Simulation summary

crystal	symmetry	case	measured	theory	remark	result
Rh₉TaZr₂	P-3m1	-	-	PET-OMat-S (machine-learned potential)	-	bulk elastic modulus 228 GPa
Ge₃Te₄	R-3m	-	-	LDA+SOC	doubtful	density of states within about 0.2 eV of the Fermi energy 0.529 states/eV per atom
VScB₄	P6/mmm	-	-	DFT-PBEsol	without LO-TO splitting	ω_max(Γ) 865 cm⁻¹
LiSnAs	P63mc	-	-	DFT-PBEsol	-	density of states within about 0.2 eV of the Fermi energy 0.282 states/eV per atom; elastic stiffness constant C11 71.90 GPa; elastic stiffness constant C12 79.21 GPa; elastic stiffness constant C13 6.18 GPa; elastic stiffness constant C33 51.15 GPa; elastic stiffness constant C44 5.97 GPa
BiY₂SbTe₆	Pm	-	-	DFT-HSE06	-	calculated VBM–CBM gap 1.0 eV
Nb2Ru	P-3m1	at 4 GPa	-	DFT-r2SCAN	-	volumetric strain -1.676 %
Pd₇V	I4/mmm	uniaxial strain ε = -1% along [110]	-	DFT-HSE06	-	minimum optical phonon frequency ω_min at the Γ point (imaginary modes negative) 80.20 cm⁻¹
Al₄PN₃	Pm-3m	-	-	AFQMC	-	crystal binding energy relative to isolated atoms 4.631 eV/atom
MgS	R3m	-	MgS (Fm-3m): volume = 17.61 Å³/atom (diffraction)	SevenNet-l3i5 (machine-learned potential)	-	cell volume per atom 23 A^3/atom
HfOTe	P4/nmm	-	-	MGGAC	-	calculated Eg^dir 1.852 eV
SnPbAg₂Cl₆	R3	-	-	N12-SX	-	cell volume per atom 30 A^3/atom
B19 IrMo	-	-	volume = 14.64 Å³/atom (diffraction)	DFT-r2SCAN	-	cell volume per atom 15 A^3/atom